Calculations on VMnO$_{3}$ (space group No. 9) with r2SCAN meta-GGA yield a largest atomic moment of 3.76 μB, a magnetisation of 1.37 T, a size of the spin polarisation at Fermi level of 100 % and a lead of parallel spins over the best other order of 14 meV per magnetic atom.
With r2SCAN+U, we obtain for MnCa$_{4}$O$_{5}$ (space group No. 87) a largest atomic moment of 4.33 μB, a magnetisation of 0.00 T and a lead of parallel spins over the best other order of -10.4 meV per magnetic atom.
With r2SCAN+rVV10, we obtain for rhombohedral lanthanum oxide fluoride a net magnetic moment of 0.00 μB/atom.
With r2SCAN meta-GGA, we obtain for magnesium diazide (Mg(N$_{3}$)$_{2}$) (space group No. 10) a volume of 15.3 Å³/atom.
With r2SCAN+U, we obtain for VAg$_{2}$O$_{4}$ (space group No. 2) a volume of 13.8 Å³/atom.
Calculations on Co$_{2}$PO$_{4}$F (space group No. 12) with r2SCAN+U yield a volume of 12.7 Å³/atom.
With HSE06 hybrid DFT, we obtain for Pr$_{2}$SiO$_{4}$CN$_{2}$ (space group No. 2) (remark: 4f levels left out) a computed band gap of 5.11 eV.
Calculations on MnNi$_{3}$Mg$_{3}$O$_{8}$ (space group No. 166) with r2SCAN+U yield a net magnetic moment of 0.20 μB/atom.
With r2SCAN+rVV10, we obtain for EuO$_{2}$C$_{2}$N$_{2}$ (space group No. 43) a largest atomic moment of 6.78 μB, a magnetisation of 0.84 T and a lead of parallel spins over the best other order of 1 meV per magnetic atom.
With r2SCAN+rVV10, we obtain for CaLiH$_{3}$ (space group No. 167) a net magnetic moment of 0.00 μB/atom.
With r2SCAN with spin-orbit coupling, we obtain for LiZrRhPb (space group F-43m) a spin splitting at the valence edge in r2SCAN of 4 meV, a Rashba coefficient of the valence edge in r2SCAN of 0.07 eV Å, a spin splitting at the conduction edge in r2SCAN of 28 meV, a Rashba coefficient of the conduction edge in r2SCAN of 0.25 eV Å and a share of the conduction edge's spins on one axis in r2SCAN of 50 %.
With r2SCAN meta-GGA, we obtain for RbCoCl3 (space group Pm-3m) a largest atomic moment of 2.61 μB, a magnetisation of 0.00 T and a lead of parallel spins over the best other order of -39 meV per magnetic atom. In experiments on RbCoCl3 (P63/mmc), the ordered moment is 3.19 μB (for Co, 1.5 K, neutron powder diffraction).
Calculations on potassium trichlorogermanate (KGeCl$_{3}$) (space group No. 19) with HSE06 hybrid DFT yield a computed band gap of 4.17 eV.
With r2SCAN+U, we obtain for MoCrLiO$_{4}$ (space group No. 15) a density of 4.73 g/cm³ and an energy above competing phases of 60 meV/atom.
With r2SCAN+rVV10, we obtain for YAc2O3I3 (space group P21/m) (no spin) a formation energy of -3.06 eV/atom.
With r2SCAN+rVV10, we obtain for Ba2Ag17 (space group R-3m) a formation energy of -0.09 eV/atom.
Calculations on IrV$_{2}$N (space group No. 194) with r2SCAN meta-GGA yield a net magnetic moment of 0.00 μB/atom.
With r2SCAN+U, we obtain for UFeBa$_{2}$O$_{6}$ (space group No. 225) a net magnetic moment of 0.60 μB/atom.
Calculations on PdNiRb$_{2}$F$_{6}$ (space group No. 225) with DFT (PBE) yield a density of 4.90 g/cm³, an energy above competing phases of 34 meV/atom and a cohesive energy of 3.71 eV/atom.
Calculations on Ti$_{2}$Na$_{5}$Cl$_{12}$ (space group No. 147) with r2SCAN+rVV10 (remark: the magnetic order is undecided) yield a largest atomic moment of 0.42 μB, a magnetisation of 0.00 T, a size of the spin polarisation at Fermi level of 0.0 % and a lead of parallel spins over the best other order of -1 meV per magnetic atom.
Calculations on CuTl$_{3}$Te$_{2}$ (space group No. 31) with r2SCAN+rVV10 yield a volume of 30.7 Å³/atom.
Calculations on Ti$_{2}$ZrN$_{3}$I$_{3}$ (space group No. 25) with DFT (PBE) yield a computed least direct gap of 0.30 eV.
Calculations on VCuF$_{7}$ (space group No. 63) with r2SCAN+U yield a largest atomic moment of 0.75 μB, a magnetisation of 0.00 T and a lead of parallel spins over the best other order of -80 meV per magnetic atom.
With r2SCAN meta-GGA, we obtain for PaRb$_{2}$F$_{6}$ (space group No. 162) a formation energy of -3.65 eV/atom.
With r2SCAN meta-GGA, we obtain for CoCuNa$_{2}$F$_{6}$ (space group No. 1) a net magnetic moment of 0.20 μB/atom.
With r2SCAN+U, we obtain for MnCoCa$_{3}$O$_{6}$ (space group No. 15) a density of 4.32 g/cm³ and an energy above competing phases of -31 meV/atom.
Calculations on ε-ZrH2 (space group I4/mmm) (compare: elements) with RPBE yield a volume in RPBE of 9.35 Å³ per atom and a formation energy in RPBE of -0.479 eV per atom. In the lab, it shows a volume of 9.25 Å³/atom (diffraction) and a formation enthalpy of -40.4 kcal/mol, or -0.584 eV/atom (single crystal, 298.15 K).
With DFT (PBE), we obtain for MnNa$_{2}$CsS$_{4}$ (space group No. 121) a net magnetic moment of 0.00 μB/atom.
With r2SCAN+rVV10, we obtain for AlPt$_{2}$NaO$_{6}$ (space group No. 5) a bulk modulus of 72 GPa.
Calculations on NaTi2O4 (space group Fd-3m) (double counting: following, kelvin: 600) with PBEsol+DMFT at 600 K, paramagnetic yield a paramagnet's gap by DMFT of 0.0 eV, a mass enhancement by DMFT of 1.5, an electronic heat capacity coefficient γ by DMFT, per formula unit of 13.4 mJ/(mol K²), a paramagnet's largest lasting local moment along one axis by DMFT of 0.2 μB and a largest instantaneous local moment along one axis by DMFT of 1.25 μB.
With r2SCAN meta-GGA, we obtain for ordered Mg$_{0.25}$Zn$_{0.75}$Ir (space group No. 123) a shear modulus of 85 GPa and a Young's modulus of 225 GPa.
Calculations on AuLiS (space group No. 63) with HSE06 hybrid DFT yield a computed band gap of 2.49 eV.